Calculated properties

At the MACE-MPA-0 (machine-learned potential) level, Fe3Pt (R-3m) shows a mean atomic volume of 13.2 Å³ per atom. In experiments on Fe3Pt (Pm-3m), the volume is 12.97 Å³/atom (diffraction).
According to PBE, Co3MgO4 (Cm, No. 8) has a mean atomic volume of 11.9 Å³ per atom.